{"formula": "LaGaN2", "sg": "P3121, trigonal", "case": "-2.4% uniaxial strain parallel to [0001]", "xc": "DD-r2SCANH", "calculated minimum direct band gap [eV]": 4.246}
{"formula": "Ni2PtAl3", "sg": "P3m1, trigonal", "xc": "RPA@PBEsol", "remark": "doubtful: it includes the strain energy of another functional's geometry", "formation energy [eV atom⁻¹]": -0.36}
{"formula": "Pt2Ga", "sg": "P63/mmc", "xc": "LDA", "cell volume per atom [Å^3/atom]": 14.6, "experiment": "Pt2Ga (Pmma): volume = 14.67 Å³/atom (diffraction)"}
{"formula": "MnC18N5H16O4", "sg": "P-1", "case": "+4.5% uniaxial strain along [001]", "xc": "rVV10", "total magnetic moment per atom [μB per atom]": 0.09}
{"formula": "CsVCl6", "sg": "F-43m, cubic", "xc": "WC", "remark": "doubtful: it includes the strain energy of another functional's geometry", "formation energy [eV atom⁻¹]": -1.32}
{"formula": "Mg2TeO5", "sg": "C2/c, monoclinic", "xc": "GGA-PBEsol", "conduction-band effective mass [m_e]": 0.41}
{"formula": "RhRu6Pt", "sg": "P-6m2, hexagonal", "xc": "r²SCAN", "density of electronic states g(E) within roughly 0.2 eV on either side of the Fermi level [states/eV per atom]": 0.961, "Hill-averaged shear modulus GH [GPa]": 165.9, "modulus of elasticity (Hill average) [GPa]": 425.6, "single-crystal elastic constant C11 [GPa]": 569.7, "single-crystal elastic constant C12 [GPa]": 198.0, "single-crystal elastic constant C13 [GPa]": 190.4}
{"formula": "Sr2MnWO6", "sg": "P21/c, monoclinic", "xc": "LC-ωPBE", "remark": "not the ground state; doubtful", "calculated band-gap energy [eV]": 7.79}
{"formula": "Li6PO5I", "sg": "F-43m", "case": "+2% biaxial strain in the (001) plane", "xc": "MS0", "calculated minimum direct band gap [eV]": 6.145}
{"formula": "CdPb3S3Se", "sg": "R3m, rhombohedral", "case": "in the MgPb3S3Se lattice", "xc": "r²SCAN", "harmonic average of the effective mass of holes over crystal directions [m_e]": 0.321}
{"formula": "nitronium nitrate (N2O5)", "sg": "P63/mmc, hexagonal", "xc": "PBEsol+D3(BJ)", "remark": "doubtful", "harmonic average of the effective mass of holes over crystal directions [m_e]": 3.412}
{"formula": "MnFe2PtPd2", "sg": "P2/m, monoclinic", "xc": "PET-OMat-S (machine-learned potential)", "remark": "not the ground state; without LO-TO splitting", "highest phonon wavenumber at q = 0 (without LO–TO splitting) [cm⁻¹]": 234}
{"formula": "cinnabar-type HgSe", "sg": "P3221", "case": "at 1 GPa", "xc": "rev-vdW-DF2", "cell volume per atom [Å^3/atom]": 25.6, "experiment": "HgSe (F-43m) at ambient pressure: volume = 28.15 Å³/atom (diffraction)"}
{"formula": "C7H8S", "sg": "P21, monoclinic", "xc": "HSE06+D3", "cell volume per atom [Å^3/atom]": 10.6}
{"formula": "AgBC4N4", "sg": "P-43m, cubic", "case": "under an applied pressure of 6 GPa", "xc": "HSE06", "remark": "doubtful", "harmonic average of the effective mass of holes over crystal directions [m_e]": 3.491}
{"formula": "As2Se3", "sg": "C2/m, monoclinic", "case": "+2% uniaxial strain parallel to [010]", "xc": "HSE06+D3", "longest Se–neighbour distance in the first coordination sphere [Å]": 2.849, "average lateral strain [%]": -0.805}